DFT results

GGA-PBEsol gives GaInPSb (space group Pmm2, orthorhombic) (-1.6% biaxial strain parallel to (010)) a volume of 26.3 Å³ per atom.
rev-vdW-DF2 predicts that Mo3SnS8 (space group P-6m2) has a density of states within about 0.4 eV of the Fermi level of 0.090 states/eV per atom.
GFN1-xTB (tight binding) predicts that wurtzite InP (space group P63mc) (remark: without LO-TO splitting) has a top optical phonon of 336 cm⁻¹. Measurements on InP (zinc blende, F-43m) find a highest zone-centre phonon of 302 cm⁻¹ (confocal micro-Raman).
PW91 predicts that L11 CuPt (remark: doubtful) has a density of states within about 0.2 eV of the Fermi level of 0.409 states/eV per atom.
GGA-PBE predicts that RbLaMn4As4 (space group C2/m) (+2.25% shear strain between [010] and [001]) has a calculated band gap of 0.00 eV.
GGA-PBE predicts that Pt₂Ni₂GeSi₃ (space group Pm, monoclinic) has a shortest distance from Si to its first shell of neighbours of 2.355 Å and a longest distance from Si to its first shell of neighbours of 2.845 Å.
GGA-PBEsol gives Ga₄ZnCdO₈ (space group F4̄3m, cubic) (at the lattice parameters of CdZnAl₄O₈) a lowest optical phonon at the zone centre (negative if imaginary) of 120.9 cm⁻¹, a mean electronic relative permittivity of 4.127, a long-wavelength refractive index (mean over directions) of 2.032 and a birefringence (extraordinary less ordinary index) of 0.000.
r²SCAN predicts that a two-dimensional (2D) nanosheet of Al₂SeS (-1% in-plane biaxial strain) has a calculated smallest direct gap of 3.057 eV.
GGA-PBEsol predicts that NaBiS2 (space group R-3m) (+1.6% biaxial strain in the (0001) plane) has a lowest optical phonon at the zone centre (negative if imaginary) of 84.61 cm⁻¹, a mean electronic relative permittivity of 8.744 and a long-wavelength refractive index (mean over directions) of 2.957.
MACE-MPA-0 (machine-learned potential) predicts that a two-dimensional (2D) nanosheet of CaCl₂ (+2.4% in-plane biaxial strain) has an energy relative to the unstrained cell of 5.044 meV/atom and a mean in-plane stress, positive in tension of 0.643 N/m.
r²SCAN gives Zn₂Cd₅S₇ (space group R3m, rhombohedral) a calculated smallest direct gap of 1.695 eV.
revPBE predicts that CsGeFI₂ (space group P4/mmm, tetragonal) has a calculated smallest direct gap of 0.581 eV.
GGA-PBEsol gives MnS2 (space group Pa-3) a density of states within about 0.4 eV of the Fermi level of 0.636 states/eV per atom, a spin polarisation near the Fermi level of -94.60 % and a largest spin moment on one atom of 1.097 μB. Experiment gives MnS2 (pyrite, Pa-3) an ordered moment of 5 μB (for Mn).
MS2 predicts that InScN₂ (space group Pm, monoclinic) (remark: doubtful: it includes the strain energy of another functional's geometry) has an energy of formation of -0.91 eV per atom.
GGA-PBEsol predicts that Ti₂NbMoO₈ (space group C2/m, monoclinic) has a volume of 10.9 Å³ per atom.
LDA (VWN) predicts that Ag₃Li (space group P6₃/mmc, hexagonal) (+3% biaxial strain parallel to (0001)) has a density of states at the Fermi level of 0.303 states/eV per atom.